Calculated properties

K₃As₂Br₉ (space group P-3m1) | r²SCAN+rVV10 | volume per atom: 31.5 Å^3/atom
Na2UTi2Te6 (space group C2/m) | r²SCAN+rVV10 | magnitude of e²qQ/h at the Ti site: 12.0 MHz | highest Ti NQR frequency: 2.57 MHz
olivine-type Mn₂SnSe₄ | r²SCAN+rVV10 | formation enthalpy: -0.69 eV/atom
ScCoSn₄ (space group I4/mcm) | DFT-r2SCAN | electron occupation of the 5p subshell per tin atom: 2.7 | mean energy of the filled tin 5p states measured from the Fermi level: -3.39 eV
NiThF₆ (space group Fm-3m) | DFT-HSE06 | size of the largest magnetic moment inside any nickel atomic sphere: 1.77 Bohr magnetons
SrLaAuZn (space group F-43m) | DFT-r2SCAN | ε′(633 nm): -6.3 | imaginary permittivity ε″ at 633 nm: 17
Rb₂Co(SO₄)₂·6H₂O (space group P2₁/c) | r²SCAN+U shifted to the HSE06 gap | refractive index extrapolated to infinite wavelength: 1.51 | optical permittivity ε_opt: 2.28 | n(589 nm): 1.52 | long-wavelength birefringence: 0.012 | birefringence Δn at 589 nm: 0.012 | Abbe number (νd): 80; vs experimental value: refractive index 1.5117 (single crystal, at 431 nm, greatest principal value), size of the birefringence 0.0155 (monoclinic Tutton's salt, single crystal, at 589 nm)
V₄FeNi₅ (space group P4/mmm) | DFT-r2SCAN | iron electric field gradient (Vzz): 3.97 ×10²¹ V/m² | EFG asymmetry parameter η at the Fe site: 0.00
PbGeS₃ (space group P2₁/c) | r²SCAN+rVV10 | m*e (∥ layers): 0.71 m₀ | density of states effective mass for electrons: 1.1 m₀ | conduction band effective density of states Nc at 300 K: 2.8e+19 cm⁻³ | energy difference between the first and second conduction bands: 0.01 eV | hole effective mass mh*: 0.96 m₀ | mh* (∥ layers): 0.71 m₀
HfBi₂ (space group I4/mcm) | r²SCAN+rVV10 | imaginary part of the interband dielectric function at 3 eV: 22 | imaginary part of the interband dielectric function at 5 eV: 10
CuRh2F11 (space group Iba2) | r²SCAN+U+rVV10 | Bader partial charge averaged over Cu sites: 1.48 e | Bader partial charge averaged over Rh sites: 2.14 e | Bader partial charge averaged over F sites: -0.52 e
CsCl-type NiBe | DFT-r2SCAN | volume per atom: 8.7 Å^3/atom
Sr₂ZnIn₄Ga₃ (space group P-4m2) | DFT-r2SCAN | magnitude of e²qQ/h at the Zn site: 12.8 MHz | highest Zn NQR frequency: 3.83 MHz
Ba2HfOS3 (space group Immm) | DFT-r2SCAN | Pugh's ratio B/G: 1.91 | longitudinal elastic wave velocity (vl): 4.77 km/s | transverse sound velocity: 2.65 km/s | mean sound speed: 2.95 km/s | θD: 303 K | glass limit of κ_lat: 0.67 W/mK
BiAu₅S₄ (space group P-1) | DFT-r2SCAN | electron effective mass at 12° from [11−1]: 0.22 m₀ | electron effective mass at 21° from [101]: 0.46 m₀ | electron effective mass at 14° from [1−1−1]: 0.52 m₀
LaY₂In (space group Immm) | DFT-r2SCAN | ρλ figure of merit along the worst transport axis: 22.9 ×10⁻¹⁶ Ω m²
BaIrP (space group P2₁3) | DFT-r2SCAN (remark: metallic, and in good metals electrons carry most of the heat) | Wiedemann–Franz estimate of κe at T = 300 K: 13 W/mK | Pugh's ratio B/G: 2.80 | longitudinal elastic wave velocity (vl): 4.14 km/s | transverse sound velocity: 2.04 km/s | mean sound speed: 2.29 km/s | θD: 240 K | glass limit of κ_lat: 0.57 W/mK
Co₃Sb₄O₆F₆ (space group R3) | r²SCAN+U shifted to the HSE06 gap | ordinary refractive index at 589 nm: 1.94 | refractive index n in the crystallographic c direction at λ = 589 nm: 1.95
Ga2Te2Se (space group Cc) | r²SCAN+rVV10 | bandgap pressure coefficient αP: 52.5 meV/GPa | computed bandgap volume deformation potential αV: -1.74 eV | computed direct band gap deformation potential ∂Eg,dir/∂ln V: -1.74 eV | bulk modulus B: 33.2 GPa; vs experimental value: Ga2Te2Se (defect zincblende, aperiodic 2D vacancy structures, F-43m): bulk modulus 38 GPa (powder, 300 K, high-pressure X-ray diffraction in diamond anvil cell)
Mg₆In₅Sn (space group Cmmm) | DFT-r2SCAN | volume per atom: 22.8 Å^3/atom
ZnHfN₂ (space group P3m1) | DFT-r2SCAN | density of states effective mass for electrons: 7.4 m₀ | conduction band effective density of states Nc at 300 K: 5.1e+20 cm⁻³ | energy difference between the first and second conduction bands: 1.73 eV | hole effective mass mh*: 0.58 m₀ | density of states effective mass of holes: 1.2 m₀ | effective DOS Nv (T = 300 K): 3.2e+19 cm⁻³
Tl₃SmAc₂Se₆ (space group C2/m) | r²SCAN+rVV10 shifted to the HSE06 gap | n (E ∥ a, λ = 589 nm): 2.89 | refractive index for 589 nm light polarised parallel to the b-axis: 2.89 | refractive index at 589 nm normal to the ab plane: 2.91
C6H6N2O4S (space group P21) | r²SCAN+rVV10 | formation enthalpy: -0.26 eV/atom
MgV₂O₄ (space group Cm) | r²SCAN+U | bandgap pressure coefficient αP: -11.5 meV/GPa | computed bandgap volume deformation potential αV: 2.06 eV | computed direct band gap deformation potential ∂Eg,dir/∂ln V: 1.90 eV | slope of ln(magnetic moment) vs. ln(volume): 0.24 | bulk modulus B: 180 GPa
BaPtO₃ (space group C2/m) | DFT-r2SCAN | computed VBM–CBM gap: 1.58 eV
SrNiSn₄ (space group Cmcm) | DFT-r2SCAN | ε′(633 nm): -14 | imaginary permittivity ε″ at 633 nm: 20
FrZnNiF₆ (space group Imma) | r²SCAN+U | dNN(Ni–F): 1.83 Å | dNN(Zn–F): 1.94 Å | dNN(Fr–F): 3.08 Å
Sr₂YCo₂GaO₇ (space group Ima2) | r²SCAN+U | max. atomic-sphere spin moment ms: 2.47 Bohr magnetons | altermagnetic stabilisation energy, min E_other − min EAM: -1.0 meV per magnetic atom
Zr₆BBi₂ (space group P-62m) | DFT-r2SCAN | computed VBM–CBM gap: 0.00 eV
Cs₂Gd₆N₂Te₇ (space group C2/m) | r²SCAN+rVV10 | electron occupation of the 2p subshell per nitrogen atom: 4.0 | centre of gravity of the occupied N 2p states with respect to the top of the valence band: -2.14 eV | electron occupation of the 5s subshell per tellurium atom: 1.7 | centre of gravity of the occupied Te 5s states with respect to the top of the valence band: -10.37 eV | electron occupation of the 5p subshell per tellurium atom: 4.7 | centre of gravity of the occupied Te 5p states with respect to the top of the valence band: -1.84 eV
PbZnBr₄ (space group I4₁/amd) | r²SCAN+rVV10 shifted to the HSE06 gap | direct optical absorption onset E_onset at 1 μm⁻¹: 4.24 eV | computed absorption onset relative to the band gap: 0.01 eV | direct optical absorption onset E_onset at 10 μm⁻¹: 4.31 eV | absorption coefficient at 589 nm from direct transitions: 0.00 per μm | ideal solar cell efficiency η (thickness L = 0.5 μm, direct absorption): 0.0 %
Fe₂Pd₄Pt₃ (space group C2/m) | DFT-r2SCAN | electron occupation of the 3d subshell per iron atom: 6.4 | mean energy of the filled iron 3d states measured from the Fermi level: -3.83 eV | electron occupation of the 4d subshell per palladium atom: 9.3 | mean energy of the filled palladium 4d states measured from the Fermi level: -3.02 eV | electron occupation of the 5d subshell per platinum atom: 9.0 | mean energy of the filled platinum 5d states measured from the Fermi level: -3.26 eV